When tetragonal InScN₂ (P4̄m2, no. 115) (on the lattice of GaScN2) is calculated with GW (G0W0@PBE), the calculated smallest direct gap is 3.438 eV. We ran HSE06 on monoclinic CuSbI₄ (P2/m, no. 10) and found that its calculated smallest direct gap is 0.872 eV. When trigonal CdZnSSe (P3m1, no. 156) is calculated with GW (G0W0@PBE), the calculated smallest direct gap is 1.266 eV. In experiments on Cd0.5Zn0.5S0.5Se0.5 (wurtzite, P63mc), the band gap is 2.45 eV (film, 300 K, optical transmission). We ran LDA on rhombohedral CdPbSeTe (R3m, no. 160) and found that its calculated smallest direct gap is 1.113 eV. We ran PBE0@PBE on trigonal LaLuAl₂O₆ (P3̄m1, no. 164) and found that its calculated smallest direct gap is 6.117 eV. We ran HSE06 on tetragonal Pb₂SnTiO₆ (P4/mmm, no. 123) and found that its calculated smallest direct gap is 3.043 eV. We ran HSE06@PBE on wurtzite ZnS (P63mc) (-3% uniaxial strain along [11-20], other dimensions held) and found that its calculated smallest direct gap is 3.479 eV. As measured, unstrained ZnS (2H, P63mc) has a band gap of 3.91 eV (2 K, gap at Gamma). We ran LDA (VWN) on orthorhombic Hf₃SnO₈ (Cmmm, no. 65) and found that its calculated smallest direct gap is 1.942 eV. We ran HSE03 on YGa2N3 (P-3m1) and found that its calculated smallest direct gap is 2.283 eV. We ran PBE on BaPbHf2S6 (P4/mmm) and found that its calculated smallest direct gap is 0.931 eV. When monoclinic Sn₃SiO₈ (P2, no. 3) (+2% uniaxial strain along [100]) is calculated with PBEsol, the calculated smallest direct gap is 1.573 eV. When rhombohedral SnGe₄STe₄ (R3m, no. 160) (+1.5% uniaxial strain along [11-20]) is calculated with rev-vdW-DF2, the calculated smallest direct gap is 0.591 eV. When anatase titania (I4₁/amd, no. 141) (+2% uniaxial strain along [001]) is calculated with LDA, the calculated smallest direct gap is 2.441 eV. Measurements on unstrained TiO2 (anatase, I41/amd) find a smallest direct gap of 3.5 eV. We ran PBE0@PBE on cubic spinel cadmium orthostannate and found that its calculated smallest direct gap is 2.193 eV. We ran HSE06@PBE on rhombohedral Ge₂SeTe (R3̄m, no. 166) and found that its calculated smallest direct gap is 0.615 eV. We ran HSE06@PBE on WMo3Te8 (Pmm2) (+1.6% biaxial strain in the (010) plane, other dimensions held) and found that its calculated smallest direct gap is 1.329 eV. We ran PBEsol0 on rhombohedral InScO₃ (R3c, no. 161) and found that its calculated smallest direct gap is 5.062 eV. We ran HSE06@PBE on orthorhombic CsYHgSe₃ (Cmcm, no. 63) (+1% biaxial strain in the (001) plane) and found that its calculated smallest direct gap is 2.287 eV. Experimentally, unstrained CsYHgSe3 (Cmcm) has a band gap of 2.54 eV (single crystal, (001) face, single-crystal optical absorption). When orthorhombic Lu₂TaNbO₈ (Immm, no. 71) (+2.4% uniaxial strain along [001]) is calculated with PBEsol, the calculated smallest direct gap is 2.412 eV. When trigonal PbCd₂SSe₂ (P3̄m1, no. 164) is calculated with PBE0@PBE, the calculated smallest direct gap is 2.071 eV. We ran HSE06@PBE on CsBr (Fm-3m) (on the lattice of CsCl) and found that its calculated smallest direct gap is 5.891 eV. As measured, unstrained CsBr (Pm-3m) has a band gap of 7.3 eV. We ran r2SCAN+rVV10 on monoclinic Sn₃GeSe₄ (Pm, no. 6) and found that its calculated smallest direct gap is 1.176 eV. We ran r2SCAN+rVV10 on tetragonal Hf₂SnSiO₈ (I4̄m2, no. 119) and found that its calculated smallest direct gap is 4.283 eV. When NaLiAg2In4S8 (C2) (+4.5% biaxial strain in the (001) plane) is calculated with PBEsol, the calculated smallest direct gap is 0.885 eV.